Task: estimate the SevenNet-0 (machine-learned potential) result for Pu₄LuCo₃ in I4/mcm, No. 140 (remark: doubtful: it relaxed to a cell whose proportions differ from the given one's by over 8%).
Answer: volume 19.9 Å³/atom

Q: What does HSE06 give for α-quartz germanium dioxide?
A: The volume is 14.1 Å³/atom.
As measured, GeO2 (P3121) has a volume of 13.53 Å³/atom (diffraction).

Q: What does PET-OMat-S (machine-learned potential) give for CoIrAgAl₃ in I4/mmm, No. 139?
A: The volume is 14.1 Å³/atom.

Task: estimate the PET-OMat-S (machine-learned potential) result for neptunium monophosphide in P6₃/mmc, No. 194 (remark: doubtful: it relaxed to a cell whose proportions differ from the given one's by over 8%).
Answer: volume 22.7 Å³/atom

Task: estimate the vdW-DF2 result for C₄HClN₂S₂ in P2₁/c, No. 14 (under 1 GPa pressure).
Answer: volume 15.9 Å³/atom
Experimentally, C4HClN2S2 (P21/c) at ambient pressure has a volume of 16.40 Å³/atom (100 K, diffraction).

Q: What does PET-MAD-S 1.6+D3(BJ) (machine-learned potential) give for Li₇TaO₆ in R3, No. 146?
A: The volume is 9.0 Å³/atom.

Q: What does PBEsol give for ScPt₆Bi in P4/mmm, No. 123?
A: The volume is 16.4 Å³/atom.

Task: estimate the PBEsol result for Pb₃SnSe₂Te₂ in P4/mmm, No. 123 (+1.5% [110] uniaxial strain).
Answer: volume 30.8 Å³/atom

Q: What does PET-OMAD-S (machine-learned potential) give for copper indium telluride in Pmn2₁, No. 31?
A: The volume is 29.8 Å³/atom.
When CuInTe2 (I-42d) is measured, the volume is 29.33 Å³/atom (diffraction).

Task: estimate the r2SCAN result for MgLaIrGe₂ in I4̄m2, No. 119 (+3.6% [001] uniaxial strain).
Answer: volume 20.0 Å³/atom

Task: estimate the PET-MAD-S 1.6 (machine-learned potential) result for MgAgAlTe₃ in Cm, No. 8.
Answer: volume 31.7 Å³/atom

Q: What does vdW-DF2 give for HgPb₃Se₂Te₂ in Cmmm, No. 65 (-2.4% equibiaxial strain in (010))?
A: The volume is 33.8 Å³/atom.